DFT-PBEsol gives the (11-20) HgZrS3 surface [R-3c] (6.6 Å film) a surface energy of 0.44 J/m2.
DFT-PBE predicts that C substituting for N in InAlNSb [R3m] (1 in 7) (remark: doubtful) has a density of states within about 0.4 eV of the Fermi level of 0.219 states/eV per atom.
DFT-r2SCAN predicts that SnGe4C5 [F222] has a density of 6.128 g/cm³, a mean distance to the nearest neighbour of 2.006 Å and a mean distance from Ge to its 4 nearest neighbours of 1.994 Å.
PBE+D3(BJ) predicts that a nanosheet of NbS2Cl2 [C2/m] (1 layer) has an electron affinity of 4.00 eV.
DFT-PBEsol gives In3AlP4 [P3m1] a calculated smallest direct gap of 1.042 eV. Measurements on In3AlP4 (alloy, P63mc) find a band gap of 2.05 eV (nanostructure, 300 K, cathodoluminescence).
DFT (LDA) predicts that the (0001) Mg3Au surface [P63/mmc] (8.6 Å film) has a work function of 3.41 eV.
DFT-PBEsol gives an arsenic atom occupying a germanium lattice site in CdCuGe [Ima2] (1 in 8) a substitution energy of -0.02 eV.
DFT-PBE gives the (110) surface of 3C-SiC [F-43m] (10.8 Å film, hydrogen-capped) an ionization energy of 5.08 eV.
PBE+D3(BJ) gives a nanosheet of MgPbO2 [P4mm] (1 layer) a formation energy of -1.61 eV/atom.
PBE+D3(BJ) gives GeP [C2/m] a lattice constant a of 14.46 Å, a lattice constant b of 3.683 Å, a lattice constant c of 8.980 Å, a density of 4.352 g/cm³, a mean distance to the nearest neighbour of 2.368 Å and a β of the conventional cell of 97.39 °. Measurements on it find a = 15.195, b = 3.634, c = 9.194 Å (single crystal, single-crystal X-ray diffraction, on the paper's own axes). Measurements on GeP (tetragonal high-pressure phase (distorted NaCl), quenched, I4mm) find a density of 4.9 g/cm³ (X-ray density).
PBE+D3(BJ) gives a neutral selenium antisite on the sulfur site in InGa3Se3S [P3m1] (32-atom cell) a calculated widest gap near the Fermi level of 0.718 eV and a calculated gap between filled and empty levels of 0.718 eV.
DFT-PBE predicts that the (11-20) WRu surface [R-3m] (5.5 Å film) has a work function of 4.37 eV.
DFT (LDA) gives a sheet of TiSnS4 [P2/m] (1 layer) a density of states within about 0.2 eV of the Fermi level of 0.157 states/eV per atom.
DFT-PBEsol predicts that corundum-type Ga2O3 has a volume of 9.7 Å³/atom. When Ga2O3 (C2/m) is measured, the volume is 10.44 Å³/atom (273 K, diffraction).
WC predicts that Ir has a density of states within about 0.4 eV of the Fermi level of 0.857 states/eV per atom.
DFT-PBEsol predicts that a (001) film of CaCl2 (about 10 Å thick, with Sr for the outermost Ca) has a mean distance to the nearest neighbour of 2.712 Å, a height between the outermost atoms of 8.557 Å and a distance from a replaced site to the nearest atom of the rest of the film of 2.745 Å.